First-principles data

With HSE06@PBE, we obtain for a sheet of WTe2 (+1.6% uniaxial strain in its plane, at right angles to a shortest lattice vector) a theoretical lowest direct band-gap energy E$_{dir}$ of 1.568 eV.
With DFT (r2SCAN), we obtain for iron oxyfluoride in Pmn2$_{1}$ (-3.6% biaxial strain in the (001) plane, other dimensions held) a theoretical lowest direct band-gap energy E$_{dir}$ of 1.665 eV.
With GW (G0W0 from PBE), we obtain for wurtzite AlAs in P63mc (-1.2% uniaxial strain along [11-20]) a theoretical lowest direct band-gap energy E$_{dir}$ of 2.446 eV. As measured, unstrained AlAs (F-43m) has a smallest direct gap of 3.0 eV (300 K).
Calculations on orthorhombic vanadium pentoxide in Pmmn with hybrid DFT (HSE06) yield a theoretical lowest direct band-gap energy E$_{dir}$ of 3.558 eV. Experimentally, V2O5 (Pmmn) has a smallest direct gap of 2.3 eV (powder, diffuse reflectance).
Calculations on MgO$_{4}$Zn$_{3}$ in P3m1 (-3.6% biaxial strain in the (0001) plane, other dimensions held) with RPBE yield a theoretical lowest direct band-gap energy E$_{dir}$ of 1.511 eV. In the lab, MgO4Zn3 (alloy, P63mc) shows a band gap of 3.83 eV (film, optical absorption).
With GW (G0W0 from LDA), we obtain for HfSSe in P3m1 a theoretical lowest direct band-gap energy E$_{dir}$ of 2.298 eV.
Calculations on lanthanum yttrium oxide in P3m1 with GW (G0W0 from PBE) yield a theoretical lowest direct band-gap energy E$_{dir}$ of 5.940 eV.
With hybrid DFT (HSE06), we obtain for BST50 in Amm2 a theoretical lowest direct band-gap energy E$_{dir}$ of 3.963 eV. Measurements on BaSrTi2O6 (alloy, Pm-3m) find a smallest direct gap of 3.96 eV (film, optical transmittance).
Calculations on MoSSe in P-6m2 (at 1 GPa) with B3LYP yield a theoretical lowest direct band-gap energy E$_{dir}$ of 1.778 eV.
Calculations on K4I3Cl in Pm-3m with WC yield a theoretical lowest direct band-gap energy E$_{dir}$ of 3.997 eV.
With GW (G0W0 from PBE), we obtain for AlGaN$_{2}$ in Pmc2$_{1}$ a theoretical lowest direct band-gap energy E$_{dir}$ of 4.125 eV.
Calculations on Al$_{2}$AsP in R3m (+1.2% biaxial strain in the (0001) plane) with PBE0 yield a theoretical lowest direct band-gap energy E$_{dir}$ of 3.518 eV.
With PBE0@PBE, we obtain for SiO2 in P6222 a theoretical lowest direct band-gap energy E$_{dir}$ of 8.333 eV. When SiO2 (P42/mnm) is measured, the optical gap is 8.75 eV (single crystal, 290 K, optical absorption threshold).
With DFT (PBEsol), we obtain for BaCaCl$_{2}$F$_{2}$ in R$\bar{3}$m (on the lattice of BaSrF2Cl2) a theoretical lowest direct band-gap energy E$_{dir}$ of 3.426 eV.
With hybrid DFT (HSE06), we obtain for As$_{4}$GaIn$_{3}$ in P$\bar{4}$3m a theoretical lowest direct band-gap energy E$_{dir}$ of 0.321 eV. As measured, In0.75Ga0.25As (alloy, F-43m) has a band gap of 0.57 eV (12 K, band-to-band photoluminescence peak).
Calculations on cubic perovskite silver tantalate (+4.5% biaxial strain in the (001) plane) with DFT (LDA) yield a theoretical lowest direct band-gap energy E$_{dir}$ of 1.802 eV.
Calculations on Mg2Al2O5 in P-1 with DFT (PBE) yield a theoretical lowest direct band-gap energy E$_{dir}$ of 3.345 eV.
With DFT (PBE), we obtain for zinc-blende ZnS a theoretical lowest direct band-gap energy E$_{dir}$ of 2.224 eV. Measurements on ZnS (F-43m) find a band gap of 3.6 eV (β, 0 K).
Calculations on Ba$_{2}$O$_{6}$SnTi in Fm$\bar{3}$m with DFT (PBEsol) yield a theoretical lowest direct band-gap energy E$_{dir}$ of 2.582 eV.
Calculations on a two-dimensional (2D) nanosheet of SSeSn with HSE06@PBE yield a theoretical lowest direct band-gap energy E$_{dir}$ of 1.647 eV.
Calculations on Cu$_{3}$Se$_{3}$Y in R$\bar{3}$ with DFT (PBE) yield a theoretical lowest direct band-gap energy E$_{dir}$ of 1.032 eV. In the lab, Cu3Se3Y (trigonal, P-3) shows a band gap of 0.88 eV (thermal gap from conductivity).
Calculations on potassium azide in P4/mmm with HSE06@PBE yield a theoretical lowest direct band-gap energy E$_{dir}$ of 4.798 eV.
Calculations on CuPt-ordered AsGa$_{2}$P (on the lattice of Al2PAs) with r²SCAN0 yield a theoretical lowest direct band-gap energy E$_{dir}$ of 2.694 eV. Experimentally, GaP0.5As0.5 (alloy, F-43m) has a smallest direct gap of 2.04 eV (polycrystal, 1e+17 carriers per cm³, 300 K, electroreflectance).
Calculations on O$_{6}$Pb$_{2}$SnTi in P4mm with DFT (r2SCAN) yield a theoretical lowest direct band-gap energy E$_{dir}$ of 2.397 eV.